[the Boltzmann equation for a metal (on r2SCAN's electron-phonon coupling, with PBEsol's spin-orbit correction)] rhombohedral Hf2InC (hafnium indium carbide) [R-3m, No. 166], spin-orbit: if heavy: intrinsic (phonon-limited) resistivity ρ at room temperature = 13.07 μΩ cm, r2SCAN electron-phonon resistivity at room temperature in the lowest-resistivity direction, including any SOC correction = 9.51 μΩ cm, resistivity anisotropy ρ_max/ρ_min (r2SCAN, with any spin-orbit correction) = 5.50, conduction-electron mean free path at room temperature calculated with r2SCAN plus any correction for spin-orbit interaction = 15.9 nm, Drude relaxation time at room temperature (r2SCAN, with any spin-orbit correction) = 21.6 fs, r2SCAN square-wire resistivity ρ (w = 8 nm, T = 300 K, any SOC correction included) = 19.3 μΩ cm; vs observed: Hf2InC (P63/mmc): resistivity = 20 μΩ cm (polycrystal, 295 K)